Pd2Pt2GeSi3 (Pm) / PBE / ΔE<sub>f</sub> -0.6 eV per atom
intermetallic Ag<sub>4</sub>PdNiSn<sub>2</sub> (Pm, #6), (001) in-plane biaxial strain of +2%, no out-of-plane cell relaxation / MACE-MPA-0 (machine-learned potential) / strain energy 7.726 meV per atom / mean in-plane normal stress in the tension-positive convention 3.276 GPa
rock-salt PbSe (Fm-3m) / PBE+rVV10L / volume 29 A^3/atom [measured: volume 28.67 Å³/atom (298 K, diffraction)]
ZB gallium(III) arsenide, +1% equibiaxial strain in (110) / Tersoff (force field) / lowest zone-center optical phonon frequency (negative if imaginary) 342.1 cm-1
monoclinic silver orthovanadate, -1.5% equibiaxial strain in (001) / r²SCAN / volume 14 A^3/atom [measured: unstrained Ag3VO4 (C2/c): volume 14.55 Å³/atom (153 K, diffraction)]
ordered Ge<sub>0.75</sub>Sn<sub>0.25</sub> (P-4m2, #115) / PBEsol / C<sub>33</sub> 94.55 GPa / C<sub>44</sub> 45.71 GPa / Hill-averaged Poisson ratio 0.241 / H<sub>V</sub> (empirical estimate) 5.554 GPa / polycrystalline longitudinal elastic wave velocity v<sub>l</sub> 4.450 km/s / transverse wave speed c<sub>T</sub> in a polycrystalline solid 2.599 km/s
intermetallic DyMnZn<sub>4</sub> (Pmma, #51) / PBE / volume 18 A^3/atom
In2GaP3 (P3m1) / PET-OMAD-S (machine-learned potential) / volume 24 A^3/atom